| crystal | space group | system | theory | remark | result | measured |
|---|---|---|---|---|---|---|
| Au3InSbBi | P21/m, monoclinic | - | MACE-MPA-0 (machine-learned potential) | - | lowest optical-branch frequency at the BZ center (negative for an imaginary mode) 20.28 cm⁻¹ | - |
| TaCoRuAl5 | Pmm2 | - | DFT-PBEsol | - | Debye temperature from elastic constants 364.6 K | - |
| C8H10N2 | P21/c, monoclinic | at 8 GPa | r²SCAN+D3(BJ) | - | mh* (harmonic average over directions) 1.192 m_0 | - |
| TiSnPtS6 | P-31c, trigonal | - | SCAN+rVV10 | - | theoretical electronic band gap 0.78 eV | - |
| FeCo3Pd3 | Imm2, orthorhombic | - | EAM (force field) | without LO-TO splitting | highest-frequency Γ mode without LO–TO splitting 258 cm⁻¹ | - |
| LaFCl2 | R3m, rhombohedral | at 8 GPa | HSE06+D3 | - | volume change -18.58 % | - |
| Zr3TaNb8 | R3m | +0.5% biaxial strain in the (10-10) plane | hybrid DFT (HSE06) | - | theoretical electronic band gap 0.00 eV | - |
| CdSb2 | Pa-3, cubic | - | PET-MAD-S 1.6 (machine-learned potential) | - | lowest optical-branch frequency at the BZ center (negative for an imaginary mode) 21.64 cm⁻¹ | - |
| C19H14F6N2 | P-1 | at 1 GPa | HSE06+D3 | - | d_max from C to its first coordination shell 1.507 Å; volume change -7.261 % | - |
| Nb6PdGa | Pm-3, cubic | - | DFT-PBEsol | - | volume per atom 16.8 Å³ per atom | - |
| TiPdSi | P4/nmm, tetragonal | - | DFT (r2SCAN) | - | average DOS within approximately ±0.2 eV of the Fermi level 0.757 states/eV per atom | - |
| CdCN2 | P63/mmc, hexagonal | - | DFT-PBEsol | - | volume per atom 13.1 Å³ per atom | CdCN2 (R-3m): volume 13.10 Å³/atom (diffraction) |